Calculated properties

Task: estimate the LDA result for ordered TlCl0.5Br0.5 [#123].
Answer: theoretical band gap Eg 1.41 eV

Q: What does PBE+D3(BJ) give for S5Se3SnW3 [#156] (-3% strain applied along the [11-20] axis)?
A: The theoretical band gap Eg is 0.00 eV.

Q: What does PET-OMat-S (machine-learned potential) give for Si9Ge3N16 [P1] (-1.5% biaxial strain in the (100) plane)?
A: The cell volume per atom is 10.9 Å³ per atom.

Q: What does r2SCAN+rVV10 give for BLiMgO3 [#15]?
A: The cell volume per atom is 8.9 Å³ per atom.

Task: estimate the SevenNet-l3i5 (machine-learned potential) result for GeSiO4 [P21] (-1.5% uniaxial strain along [100]).
Answer: strain energy per atom 0.575 meV/atom and σ_uniaxial (tensile > 0) -0.792 GPa

Task: estimate the HSE06@PBE result for CaF2Na2O [#123] (+1% axial strain along [001] at fixed cross-section).
Answer: theoretical smallest valence-to-conduction band gap at the same k-point 3.781 eV

Task: estimate the PBE result for MnSb9Zr5 [#85].
Answer: cell volume per atom 23.7 Å³ per atom

Task: estimate the LDA result for BiMnTe3 [#12] (+3% shear, axes [001] and [010]) (remark: doubtful).
Answer: electronic DOS in a window of about ±0.2 eV centered on the Fermi energy 0.250 states/eV per atom

Task: estimate the MACE-MPA-0 (machine-learned potential) result for CuNi2O4 [#227] ((001) plane strained biaxially by +0.8%).
Answer: strain energy per atom 0.424 meV/atom and mean in-plane normal stress in the tension-positive convention 0.812 GPa

Task: estimate the PET-OMat-S (machine-learned potential) result for BiNZr3 [#63].
Answer: E_f -0.91 eV atom⁻¹

Q: What does PBE+D3(BJ) give for ordered Ge0.25Si0.75O2 [#5]?
A: The harmonic mean of the directional hole effective masses is 2.381 m0.

Q: What does PET-MAD-S 1.6+D3(BJ) (machine-learned potential) give for S4Se4Sn3Ti [#156]?
A: The C44 is 9.55 GPa.

Task: estimate the PW91 result for InSi [#216].
Answer: electronic DOS in a window of about ±0.2 eV centered on the Fermi energy 0.711 states/eV per atom and mean magnitude of the group velocity on the Fermi surface 6.630 10⁵ m/s

Task: estimate the PBEsol result for Br2N2NbW [#187].
Answer: cell volume per atom 15.1 Å³ per atom

Q: What does r2SCAN+rVV10 give for ordered MoS1.5Se0.5 [#26]?
A: The theoretical band gap Eg is 0.81 eV.
In experiments on MoS1.5Se0.5 (alloy, P63/mmc), the optical gap is 1.79 eV (1 layer, photoluminescence).

Q: What does PBE give for AlBi2FeO6 [#146] (+2.4% strain applied along the [1-100] axis) (remark: not the ground state)?
A: The maximum local spin moment is 3.918 Bohr magnetons, the strain energy per atom is 0.989 meV/atom and the σ_uniaxial (tensile > 0) is 0.330 GPa.